Calculations on cassiterite (tin dioxide) with DFT-LDA yield a lattice constant a of 4.730 Å, a c of 3.199 Å, a D_calc of 6.993 g/cm³, an average nearest-neighbor distance of 2.047 Å, a shortest O–X distance (X in the first shell) of 2.047 Å and a maximum distance from O to its first-shell neighbors of 2.059 Å. In experiments on SnO2 (P42/mnm), a = 4.734, c = 3.185 Å (rutile) and the density is 7 g/cm³ (288 to 298 K).

Calculations on ordered ZnS0.75Se0.25 (space group #6) with r2SCAN meta-GGA yield an average volume per atom of 20.3 Å^3/atom.

With rigid-ion Morse (force field), we obtain for MgZn2O3 (space group #156) (-2% biaxial strain in the (0001) plane) an energy difference ΔE with respect to the unstrained lattice of 5.374 meV atom⁻¹ and a mean in-plane stress σ∥ (positive = tensile) of -3.795 GPa.

Calculations on SnCdS2 (space group P4/mmm) with GGA-PBEsol yield a density of states within about 0.2 eV of the Fermi energy of 0.190 states/eV per atom and a mean carrier speed at the Fermi energy of 6.655 10⁵ m/s.

Calculations on ordered In0.5Al0.5N (space group #156) (on the lattice of InGaN2) with SevenNet-0 (machine-learned potential) (remark: without LO-TO splitting) yield a highest-frequency Γ mode without LO–TO splitting of 718 cm⁻¹.

Calculations on Ti4PtNi3Si4 (space group #6) (-1.2% biaxial strain in the (001) plane) with r2SCAN meta-GGA (remark: doubtful: the average over energy may be far from the value at the Fermi level itself, and can even change the other way) yield a density of states within about 0.4 eV of the Fermi energy of 0.442 states/eV per atom.

Calculations on ScPb2NbO6 (space group #25) (-3% biaxial strain in the (010) plane, other dimensions held) with GGA-PBE yield a directional harmonic mean hole mass ⟨1/mh*⟩⁻¹ of 0.436 mₑ.

Calculations on MnZnOS (space group #156) (-1.5% uniaxial strain along [0001]) with TASK yield a computed energy gap of 1.35 eV.

Calculations on ordered Ga0.75Al0.25N (space group #26) (+1.5% uniaxial strain along [100]) with GFN1-xTB (tight binding) yield an energy difference ΔE with respect to the unstrained lattice of 1.289 meV atom⁻¹ and an applied uniaxial stress (σ > 0 for tension) of 2.144 GPa.

Calculations on NbVO5 (space group #8) (-2.4% biaxial strain in the (001) plane) with GGA-PBE yield an electron effective mass m* of 1.45 mₑ.

With PBE+D3(BJ)+SOC, we obtain for SnS2 (tin disulfide) (space group #122) (remark: doubtful: it includes the strain energy of another functional's geometry) a ΔE relative to P63mc of 121.5 meV atom⁻¹.

With PET-OMat-S (machine-learned potential), we obtain for Pd2Si (palladium silicide) (space group #58) (remark: doubtful: it relaxed to a cell whose proportions differ from the given one's by over 8%) an average volume per atom of 15.3 Å^3/atom. Experimentally, Pd2Si (P-62m) has a volume of 13.94 Å³/atom (diffraction).